Computed values

Sn$_4$S$_5$Te$_2$Se (space group Pm, #6) by PBE+D3(BJ) → cell volume per atom 25.2 A^3/atom
HfSnGeSiO8 (space group P-1) by MACE-MPA-0 (machine-learned potential) → cell volume per atom 10.7 A^3/atom
Cs$_2$Li$_2$SiO$_4$ (space group P$\bar{1}$, #2) by DFT-PBE → cell volume per atom 16.6 A^3/atom
Co$_3$B (space group Pnma, #62) by SevenNet-l3i5 (machine-learned potential) → cell volume per atom 9.4 A^3/atom; vs measured: volume 9.54 Å³/atom (diffraction)
CsKPt$_4$Se$_6$ (space group R3m, #160) by DFT-PBEsol → cell volume per atom 26.7 A^3/atom
Zn$_4$TeSe$_2$S (space group P$\bar{4}$2m, #111) by Stillinger-Weber (force field) → cell volume per atom 23.6 A^3/atom
In$_4$AlP$_3$As$_2$ (space group Cm, #8) by MACE-MPA-0 (machine-learned potential) → cell volume per atom 26.4 A^3/atom
SiGe (space group P3m1) by DFT-PBEsol → cell volume per atom 21.4 A^3/atom
rutile WO$_2$ (space group P4$_2$/mnm, #136) by DFT-PBE → cell volume per atom 11.1 A^3/atom; vs measured: WO2 (P21/c): volume 11.09 Å³/atom (diffraction)
ZrCuSiAs (space group P4/nmm, #129) by DFT-PBEsol → cell volume per atom 15.7 A^3/atom
Nb (space group Im-3m) by optB86b-vdW → cell volume per atom 17.7 A^3/atom; vs measured: volume 17.98 Å³/atom (diffraction)
AgPS$_3$ (space group C2/m, #12) by PBE+D3(BJ) → cell volume per atom 20.2 A^3/atom; vs measured: volume 21.13 Å³/atom (diffraction)
TiNbO$_4$ (space group I$\bar{4}$m2, #119) by MACE-MPA-0 (machine-learned potential) → cell volume per atom 12.5 A^3/atom
BiTaO$_4$ (space group Cmmm, #65) by DFT-PBE → cell volume per atom 14.5 A^3/atom; vs measured: BiTaO4 (Pnna): volume 13.72 Å³/atom (diffraction)
Ti4Ge2Ni3Si3 (space group C2) by MACE-MPA-0 (machine-learned potential) → cell volume per atom 14.2 A^3/atom
ordered In$_{0.75}$Ga$_{0.25}$Sb (space group Cm, #8) by DFT-PBE → cell volume per atom 34.9 A^3/atom
CeO2 (space group I41/amd) by MACE-MPA-0 (machine-learned potential) → cell volume per atom 18.3 A^3/atom; vs measured: CeO2 (Fm-3m): volume 13.18 Å³/atom (298 K, diffraction)
Ni3Te2 (space group P21/m) by MACE-MPA-0 (machine-learned potential) → cell volume per atom 17.5 A^3/atom; vs measured: volume 17.41 Å³/atom (diffraction)
ordered Ge$_{0.75}$Sn$_{0.25}$ (space group P3m1, #156) by PET-OMat-S (machine-learned potential) → cell volume per atom 27.1 A^3/atom
wurtzite AlP (space group P6$_3$mc, #186) by DFT-r2SCAN → cell volume per atom 20.6 A^3/atom
InCl (space group P2$_1$/m, #11) by DFT-PBE → cell volume per atom 31.3 A^3/atom; vs measured: InCl (P213): volume 29.56 Å³/atom (diffraction)
NiAs-type CrTe by PET-OMat-S (machine-learned potential) → cell volume per atom 23.3 A^3/atom; vs measured: volume 21.31 Å³/atom (diffraction)
SnSiGe2 (space group P-4m2) by DFT-PBEsol → cell volume per atom 24.7 A^3/atom
α-AgF2 (space group Pbca) by PBE+D3(BJ) → cell volume per atom 14.4 A^3/atom; vs measured: volume 13.80 Å³/atom (diffraction)
ordered Ba$_{0.5}$Sr$_{0.5}$Al$_4$ (space group C2/m, #12) by DFT-PBE → cell volume per atom 23.1 A^3/atom
tetragonal WSi2 (space group I4/mmm) by SevenNet-0 (machine-learned potential) → cell volume per atom 13.7 A^3/atom; vs measured: volume 13.48 Å³/atom (diffraction)
Ta$_5$NbHgSn (space group Pmm2, #25) by SevenNet-l3i5 (machine-learned potential) → cell volume per atom 18.9 A^3/atom
PdIn$_2$ (space group I4/mmm, #139) by optB88-vdW → cell volume per atom 20.9 A^3/atom
ordered Mg$_{0.5}$Zn$_{0.5}$Se (space group P3m1, #156) by DFT-PBEsol → cell volume per atom 24.2 A^3/atom
ScNbO$_4$ (space group I4$_1$/a, #88) by MACE-MPA-0 (machine-learned potential) → cell volume per atom 11.4 A^3/atom
Ge$_4$Si$_3$C (space group P3m1, #156) by DFT-PBEsol → cell volume per atom 18.9 A^3/atom
Cd$_3$F$_2$Cl$_4$ (space group I4/mmm, #139) by PBE+D3 → cell volume per atom 27.9 A^3/atom